Calculations on Ba$_{3}$AsClBr$_{2}$ (P4/mmm, No. 123) with revPBE0 yield a calculated bandgap of 2.36 eV.
With HSE06, we obtain for rock-salt cadmium(II) oxide ((001) plane strained biaxially by +1.6%) (remark: doubtful) a calculated bandgap of 0.76 eV. Experimentally, unstrained CdO (Fm-3m) has an optical gap of 2.5 eV (direct).
Calculations on LiAg$_{2}$SbCl$_{6}$ (R3, No. 146) with HSE06 yield a calculated bandgap of 4.02 eV.
With HSE06, we obtain for Ag$_{2}$SiSeTe$_{2}$ (Cmc2$_{1}$, No. 36) (+1.6% biaxial strain in (100), no Poisson relaxation) a calculated bandgap of 0.94 eV.
With GGA-PBEsol, we obtain for gallium trifluoride (GaF$_{3}$) (R-3c, No. 167) a calculated bandgap of 4.98 eV. Measurements on it find a band gap of 9.8 eV.
Calculations on Sr$_{3}$NiSb$_{2}$O$_{9}$ (P-3m1, No. 164) with HSE06 yield a calculated bandgap of 2.21 eV.
With WC, we obtain for Fe$_{7}$Ge (Fm-3m, No. 225) a calculated bandgap of 0.00 eV.
Calculations on Ca$_{3}$In$_{2}$Ge$_{4}$ (C2/m, No. 12) with HSE06 yield a calculated bandgap of 0.00 eV.
Calculations on ordered PtS$_{1.5}$Te$_{0.5}$ (P-1, No. 2) (pressure: 2 GPa) with HSE06 yield a calculated bandgap of 0.00 eV.
With PBEsol+SOC, we obtain for YCo$_{2}$P$_{2}$ (P4/nmm, No. 129) a calculated bandgap of 0.00 eV.
Calculations on ZrTiPd2 (P4/mmm) (-1% biaxial strain in the (001) plane) with HSE03 yield a calculated bandgap of 0.00 eV.
With HSE03, we obtain for iron mononitride (FeN) (I4/mmm, No. 139) a calculated bandgap of 0.00 eV.
Calculations on C6H3Cl3 (C2/c) (-1.6% biaxial strain in the (001) plane) with GW (G0W0 from r²SCAN) yield a calculated bandgap of 6.33 eV.
Calculations on C$_{18}$H$_{10}$Cl$_{2}$O$_{2}$S$_{2}$ (P-1, No. 2) (pressure: 2 GPa) with r²SCANh yield a calculated bandgap of 1.89 eV. When C18H10Cl2O2S2 (P-1) at ambient pressure is measured, the optical gap is 2.08 eV (295 K, optical spectroscopy).
Calculations on HfWO$_{5}$ (Pm, No. 6) ((001) plane strained biaxially by +2%) with GGA-PBEsol yield a calculated bandgap of 1.48 eV.
Calculations on UReB$_{3}$ (P6$_{3}$/mmc, No. 194) (uniaxial [11-20] strain of +1.6%) with HSE06 yield a calculated bandgap of 0.00 eV.
Calculations on LuCoGaO$_{4}$ (Cm, No. 8) (pressure: 3 GPa) with GGA-PBEsol yield a calculated bandgap of 0.37 eV.
Calculations on Te$_{2}$Se (R3m, No. 160) with GW (G0W0 from r²SCAN) yield a calculated bandgap of 0.72 eV.
Calculations on ZnGa$_{2}$GeO$_{6}$ (P-6m2, No. 187) with GGA-PBEsol yield a calculated bandgap of 0.00 eV.
Calculations on Cu$_{2}$ZnGeTe$_{4}$ (I-4, No. 82) with MS-B86bl yield a calculated bandgap of 0.00 eV.
With v2-sregTM, we obtain for MgLuPd$_{4}$In$_{2}$ (R-3m, No. 166) (uniaxial [0001] strain of +1.5%) a calculated bandgap of 0.00 eV.
With HSE06, we obtain for TiNb$_{4}$ (C2/m, No. 12) (uniaxial [100] strain of +0.8%) a calculated bandgap of 0.00 eV.
Calculations on Zr$_{3}$Pd$_{2}$PtIn$_{3}$ (P-62m, No. 189) (keeping the Ti$_{3}$Pd$_{2}$PtIn$_{3}$ lattice) with TASK yield a calculated bandgap of 0.00 eV.
Calculations on TiCuNiGa (F-43m, No. 216) with AM05 yield a calculated bandgap of 0.00 eV.